Sr2Ca2Al6O13 [Fmm2] / SevenNet-l3i5 (machine-learned potential) / average volume per atom: 16 Å^3/atom
3R-LaCuO$_2$ / SevenNet-0 (machine-learned potential) / average volume per atom: 18 Å^3/atom; vs expt.: volume = 18.10 Å³/atom (diffraction)
rock-salt GaN [Fm-3m] / DFT-PBE / average volume per atom: 10 Å^3/atom; vs expt.: GaN (P63mc): volume = 11.52 Å³/atom (diffraction)
Ta5NbC6 [C2/m] / SevenNet-0 (machine-learned potential) / average volume per atom: 11 Å^3/atom
Pb2SSe [P4/nmm] / LAK / average volume per atom: 30 Å^3/atom
gamma-Ge3N4 [Fd-3m] / DFT-r2SCAN / average volume per atom: 10 Å^3/atom
MgZn$_2$O$_3$ [Imm2] / DFT-r2SCAN / average volume per atom: 12 Å^3/atom
diamond cubic Si [Fd-3m] / DFT-PBEsol / average volume per atom: 20 Å^3/atom; vs expt.: volume = 20.02 Å³/atom (300 K, diffraction)